1. NaZn2AlTe4 in I-42m: PBEsol volume per atom 30.7 Å^3/atom
2. MgZnO2 in R3m, at 5 GPa: HSE06 calculated minimum direct band gap 3.499 eV; vs experimental value: MgZnO2 (alloy, P63mc): band gap = 4.5 eV (film)
3. Ta7Cr in Cmmm: r²SCAN lowest ω_opt(Γ) (< 0 if imaginary) 87.00 cm⁻¹
4. DySBr in Pmmn: rVV10 lattice parameter a 4.100 Å, unit cell dimension b 5.420 Å, lattice parameter c 7.896 Å, calculated density 5.195 g/cc, average nearest-neighbour interatomic distance 2.777 Å; vs experimental value: density = 5.24 g/cm³ (FeOCl type, X-ray density)